DFT results

| compound | space group | system | theory | computed E_gap [eV] | experiment |
|---|---|---|---|---|---|
| tetragonal beryllium telluride | P4/nmm | - | LDA (VWN) | 1.9 | BeTe (F-43m): band gap = 2.8 eV |
| monoclinic Li4Zr2Se3S3 | Cm | - | PBEsol0+SOC | 2.4 | - |
| trigonal CoNiW2P4 | P-3m1 | - | DFT-LDA | 0.0 | - |
| trigonal ZnCdSe2 | P3m1 | 4/4 SL | GGA-PBEsol | 0.6 | ZnCdSe2 (alloy, F-43m): band gap = 2.1 eV (experimental value quoted from Adachi's 2009 compilation) |